First-principles data

IrRh2 in No. 71 was studied in LDA, where its atomic volume equals 13.4 Å³ per atom.
CuCd2GaTe4 in No. 121 was studied in PET-OMat-S (machine-learned potential), where its atomic volume equals 32.1 Å³ per atom.
Within HSE06, Cu2AgZn in No. 6 is found to have an atomic volume of 14.0 Å³ per atom.
Within HSE06, Zr3TiN4O2 in No. 8 is found to have an atomic volume of 13.0 Å³ per atom.
Within r2SCAN+SOC, layered hexagonal MgMoN2 (+2% [0001] uniaxial strain) is found to have an atomic volume of 9.8 Å³ per atom. Measurements on unstrained MgMoN2 (P63/mmc) find a volume of 9.68 Å³/atom (298 K, diffraction).
Within HSE06, Si5C in Imm2 is found to have an atomic volume of 16.3 Å³ per atom.
Within r2SCAN+SOC, KAgSbCl6 in C2 is found to have an atomic volume of 30.6 Å³ per atom.
Within r2SCAN+SOC, Sr2Ca2Pb2P2BiSb in Cm is found to have an atomic volume of 32.6 Å³ per atom.
Within r²SCAN, BaSrZn2SiAl in P3m1 is found to have an atomic volume of 26.9 Å³ per atom.
Ti2PdAg in Fm-3m was studied in HSEsol, where its atomic volume equals 16.3 Å³ per atom.
SnZnS2 in No. 160 was studied in rev-vdW-DF2, where its atomic volume equals 24.6 Å³ per atom.
Ag3AsSe4 in No. 215 (ε_biax = -0.8% in the (111) plane) was studied in HISS, where its atomic volume equals 26.2 Å³ per atom.